Calculated properties

| Formula | Space group | Case | measured | Functional | Remark | Result |
|---|---|---|---|---|---|---|
| monoclinic Sc₆BiSe₃(1 0 0) surface | P2₁/m | 10.0-Å-thick slab | - | DFT (r2SCAN) | - | average nearest-neighbour interatomic distance 2.699 Å; film thickness t from the outermost nuclear positions 8.698 Å; smallest interatomic separation 2.577 Å |
| hexagonal Pd₂Sn₃(0001) surface | P6₃/mmc | 19.5-Å-thick slab | - | DFT (LDA) | - | computed energy band gap 0.00 eV |
| orthorhombic HfTiV₂O₈ | Imm2 | neutral vanadium vacancy (Vac_V) (site 1 of 2), supercell size: 36 atoms | - | DFT-PBEsol | - | DOS within ~0.4 eV of EF 0.236 states/eV per atom; near-EF spin polarization 34.20 %; total magnetization of the cell 0.996 Bohr magnetons; maximum local spin moment 0.312 Bohr magnetons |
| hexagonal TlInSb₄ | P6/mmm | - | - | DFT (r2SCAN) | - | lattice parameter a 5.485 Å; c 6.778 Å |
| hexagonal V₄InAlC₂ | P6̄m2 | substitutional Si on the In site (Si_In), site fraction 1/4 | - | DFT (r2SCAN) | - | DOS within ~0.4 eV of EF 0.591 states/eV per atom |
| cubic MoNi₇ | Fm3̄m | substitutional Pb on the Mo site (PbMo), site fraction 1/4 | - | PBEsol+DMFT | - | max. long-lived d moment (PM state) 0.415 Bohr magnetons; maximum short-time (τ = 0) d-shell moment 1.786 Bohr magnetons |
| L10 NiFe | P4/mmm | - | NiFe (alloy, Fm-3m): ordered moment = 2.6 μB (for Fe, neutron diffuse scattering) | DFT (LDA) | - | DOS within ~0.4 eV of EF 0.929 states/eV per atom; near-EF spin polarization -5.97 %; maximum local spin moment 2.401 Bohr magnetons |
| hexagonal CsRbLa₂O₄(112̄0) surface | P6̄m2 | 3.7-Å-thick slab | - | r²SCAN+D4 | - | surface energy σ 0.61 J/m2 |
| tetragonal Li₂BeSiTe₄ | I4̄ | substitutional Al on the Be site (AlBe), site fraction 1/4 | - | DFT (r2SCAN) | - | lattice parameter a 6.332 Å; c 11.21 Å; average distance from the dopant site to its 4 nearest neighbors 2.622 Å; relative change in volume per atom 1.947 % |
| CaIn2Ir4Sn4 | - | (001) film, about 14 Å thick (on the ordered crystal's own axes), with Ga for the outermost Sn | - | DFT (r2SCAN) | - | DOS within ~0.2 eV of EF 0.361 states/eV per atom |
| orthorhombic Ti₈SnGeN₄O₂ | Imm2 | - | - | OFR2 | doubtful: it includes the strain energy of another functional's geometry | E_f -1.76 eV atom⁻¹ |
| monoclinic CaIrNi | C2/m | neutral Ni antisite on the Ir site (NiIr), supercell size: 36 atoms | - | hybrid DFT (HSE06) | - | DOS within ~0.4 eV of EF 0.472 states/eV per atom |
| trigonal Ta₂V₂CN₃ | P3m1 | - | - | DFT-PBEsol | - | compression modulus 237 GPa |
| hexagonal iron tetraboride (FeB₄) | P6₃/mmc | (101̄0) facet, 9.9-Å-thick slab | - | hybrid DFT (HSE06) | - | DOS within ~0.2 eV of EF 0.140 states/eV per atom; near-EF spin polarization -20.39 %; maximum local spin moment 2.660 Bohr magnetons |
| monoclinic Sc₃Ni₇P₄ | C2/m | substitutional Mn on the Ni site (MnNi) (site 2 of 4), site fraction 1/14 | - | DFT (LDA) | - | DOS within ~0.4 eV of EF 0.603 states/eV per atom; near-EF spin polarization 1.31 %; total magnetization of the cell 3.035 Bohr magnetons; maximum local spin moment 2.386 Bohr magnetons |
| tetragonal CsRbOsO₄(1 0 0) surface | I4̄ | 16.6-Å-thick slab | - | DFT (r2SCAN) | - | surface energy σ 0.18 J/m2 |
| rhombohedral strontium orthovanadate (Sr₃V₂O₈) | R3̄m | substitutional Al on the vanadium site (Al_V), x_Al = 12.5% | - | vdW-DF-cx | - | total magnetization of the cell 2 Bohr magnetons |
| B1 neptunium monosulfide(1 1 0) surface | - | 9.6-Å-thick slab | - | DFT-PBEsol | - | average nearest-neighbour interatomic distance 2.678 Å; film thickness t from the outermost nuclear positions 7.802 Å; smallest interatomic separation 2.631 Å |
| Pd6NiIn5 | Immm | (001) surface, 19.4 Å film | - | DFT (LDA) | - | DOS within ~0.2 eV of EF 0.482 states/eV per atom |
| monoclinic Ba₂TaN₃(0 0 1) surface | C2/c | 13.2-Å-thick slab | - | DFT-PBEsol | - | ionisation energy 3.69 eV |
| hexagonal FeAl₆Ge₂(101̄0) surface | P6̄2m | 17.5-Å-thick slab | - | DFT-PBEsol | - | DOS within ~0.2 eV of EF 0.285 states/eV per atom |
| tetragonal IrPt₈(0 0 1) surface | I4/mmm | 7.8-Å-thick slab | - | DFT-PBEsol | - | surface energy σ 2.29 J/m2 |
| tetragonal YbGa₂Al₂(1 0 0) surface | I4/mmm | 8.3-Å-thick slab | - | r²SCAN+SOC | - | computed energy band gap 0.00 eV |
| tetragonal MgCdZn₂Se₄ | I4̄2m | substitutional P on the Se site (PSe), site fraction 1/16 | - | MACE-MPA-0+D3(BJ) (machine-learned potential) | - | substitutional energy 1.49 eV |
| cubic TiCu₃S₄ | P4̄3m | neutral Ti vacancy (VTi), supercell size: 32 atoms | - | DFT-PBEsol | - | average outward relaxation of the first-neighbor shell around the defect -0.151 Å; largest atomic shift in the host crystal 0.151 Å |
| ZnSnSb2 | I-42d | Be substituting for Zn, 1 in 8 | undoped ZnSnSb2 (chalcopyrite, I-42d): band gap = 0.4 eV | HSE03 | - | computed largest eigenvalue gap in the neighborhood of the Fermi level 0.489 eV; computed HOMO-LUMO energy gap ΔEHL 0.489 eV |
| Sc4AlN5 | I4/m | neutral Sc vacancy, 30-atom cell | - | DFT-PBEsol | doubtful | total magnetization of the cell 1.016 Bohr magnetons |
| rhombohedral TiMoC | R3m | substitutional Ta on the Mo site (TaMo) (site 2 of 2), site fraction 1/8 | - | MS-PBEl | doubtful: it includes the strain energy of another functional's geometry | substitutional energy -0.36 eV |
| monoclinic Y₂PdGa | P2₁/m | substitutional Au on the Pd site (AuPd), site fraction 1/8 | - | hybrid DFT (HSE06) | doubtful: the k-mesh, or the interpolation on it, may be too coarse | DOS within ~0.4 eV of EF 0.441 states/eV per atom |
| orthorhombic Na₅InO₄ | Pmmn | substitutional F on the O site (FO) (site 1 of 2), site fraction 1/16 | - | DFT (r2SCAN) | - | lattice parameter a 7.397 Å; b lattice parameter 7.632 Å; c 5.469 Å; average distance from the dopant site to its 6 nearest neighbors 2.432 Å; relative change in volume per atom 1.530 % |
| AuPd₂InSn₂ | - | (101̄0) slab, approximately 12 Å thick, indexed in the ordered unit cell, with Bi on the outermost Sn sites | - | DFT (r2SCAN) | - | computed energy band gap 0.00 eV |
| monoclinic Mg₂AgInSe₄(0 1 0) surface | Cm | 8.5-Å-thick slab | - | BLYP | doubtful: it includes the strain energy of another functional's geometry | surface energy σ 0.28 J/m2 |